Computed values

[r2SCAN meta-GGA] AlGaB₃N₅ (R3m), pressurized to 20 GPa: lattice constant a = 2.743 Å, lattice constant c = 33.98 Å, density = 4.483 g/cm³, mean distance to the nearest neighbour = 1.597 Å, shortest distance from N to its first shell of neighbours = 1.481 Å, longest distance from N to its first shell of neighbours = 1.856 Å
[PET-OMAD-S (machine-learned potential)] Na₂KAsO₄ (I4̄2m): volume = 15.2 Å³/atom
[SevenNet-0 (machine-learned potential)] AlScSe₂O₆F₂ (Pm): formation energy = -2.09 eV/atom
[DSH] BeGeN2 (I-42d), +0.8% biaxial strain in the (100) plane: computed smallest direct gap = 5.108 eV; vs experiment: unstrained BeGeN2 (Pmc21): band gap = 4.9 eV (powder, diffuse reflectance)
[DFT (PBEsol)] Bi₃YO₂S₄ (Cm): hole mass (harmonic mean over directions) = 0.754 m_e, shear modulus (Hill average) = 27.52 GPa, Young's modulus (Hill average) = 73.65 GPa, highest zone-centre vibration of the computed cell = 478.0 cm⁻¹, Poisson's ratio (Hill average) = 0.338, longitudinal speed of sound in a polycrystal = 3.988 km/s
[r2SCAN meta-GGA] platinum ruthenium nickel silicide (PtRuNi₂Si₂) (P4mm): density of states within about 0.2 eV of the Fermi level = 0.655 states/eV per atom
[DFT (PBEsol)] Ba3La (I4/mmm): volume = 48.2 Å³/atom
[r2SCAN meta-GGA] potassium copper selenide (KCuSe) (Cmcm): lowest optical phonon at the zone centre (negative if imaginary) = 37.24 cm⁻¹, mean electronic relative permittivity = 3.628, long-wavelength refractive index (mean over directions) = 1.905
[DFT (PBEsol)] InGeTe₂ (R3̄m), -1% axial strain in the [11̄00] direction: density of states within about 0.2 eV of the Fermi level = 0.407 states/eV per atom, mean Fermi velocity = 7.518 10⁵ m/s, energy relative to the unstrained cell = 0.370 meV/atom, uniaxial stress, positive in tension = -0.454 GPa
[PET-OMAD-S (machine-learned potential)] ordered In₀.₂Ga₀.₂Al₀.₆N (R3m): elastic constant C44 = 78.00 GPa, Poisson's ratio (Hill average) = 0.277, Vickers hardness (empirical estimate) = 13.87 GPa, longitudinal speed of sound in a polycrystal = 7.882 km/s, transverse speed of sound in a polycrystal = 4.375 km/s, elastic Debye temperature = 640.7 K
[r2SCAN meta-GGA] ZrZnGa₂ intermetallic (P4/mmm): lowest optical phonon at the zone centre (negative if imaginary) = 118.9 cm⁻¹
[DFT (PBEsol)] sodium gallium iodide (Na₂GaI₃) (Immm): transverse speed of sound in a polycrystal = 1.475 km/s, elastic Debye temperature = 152.4 K